## FeAs2O6 (C2/m)
r²SCAN+U results
largest local spin moment inside an integration sphere: 3.55 μ_B

## ZnRh5Fe2 (I4/mmm)
DFT-r2SCAN results
largest local spin moment inside an integration sphere: 3.26 μ_B

## RbGdNiO3 (Cmcm)
r²SCAN+U results
largest local spin moment inside an integration sphere: 6.85 μ_B
ΔE (lowest non-altermagnetic order minus lowest altermagnetic order): -10 meV per magnetic atom

## U2Co3Ge (P63/mmc)
DFT-r2SCAN results
largest local spin moment inside an integration sphere: 1.01 μ_B
ΔE (lowest non-altermagnetic order minus lowest altermagnetic order): -8.0 meV per magnetic atom

## MnLi2F5 (C2/c)
r²SCAN+U results
largest local spin moment inside an integration sphere: 3.29 μ_B
ΔE (lowest non-altermagnetic order minus lowest altermagnetic order): -0.4 meV per magnetic atom

## ushkovite (MgFe2(PO4)2(OH)2·8H2O)
r²SCAN+U results
largest local spin moment inside an integration sphere: 4.05 μ_B

## Al2ZnMn (I-4m2)
DFT-r2SCAN results
largest local spin moment inside an integration sphere: 3.05 μ_B

## Gd3AuO6 (P-1)
DFT-r2SCAN results
largest local spin moment inside an integration sphere: 6.86 μ_B

## MgFeGa4O8 (Cm)
r²SCAN+U results
largest local spin moment inside an integration sphere: 3.43 μ_B

## Ru2CaSr3O9 (P21/c)
DFT-r2SCAN results
largest local spin moment inside an integration sphere: 1.44 μ_B
ΔE (lowest non-altermagnetic order minus lowest altermagnetic order): -12 meV per magnetic atom
observed: ordered moment 1.77 μB (for Ru, 1.5 K, neutron powder diffraction)

## V2Ta4Si3C3 (C2/c)
DFT-r2SCAN results
largest local spin moment inside an integration sphere: 0.30 μ_B

## RbNiPu2Se4 (Cmcm)
r²SCAN+rVV10 results
largest local spin moment inside an integration sphere: 4.82 μ_B

## Ir9MnCr2 (P-1)
DFT-r2SCAN results
largest local spin moment inside an integration sphere: 3.38 μ_B

## Rh4Ni5Cr4 (I4/m)
DFT-r2SCAN results
largest local spin moment inside an integration sphere: 2.60 μ_B

## Ti4BBi2 (I4/mcm)
DFT-r2SCAN results
largest local spin moment inside an integration sphere: 0.43 μ_B
ΔE (lowest non-altermagnetic order minus lowest altermagnetic order): -11 meV per magnetic atom

## Al8Rh2Cr (Immm)
DFT-r2SCAN results
largest local spin moment inside an integration sphere: 1.52 μ_B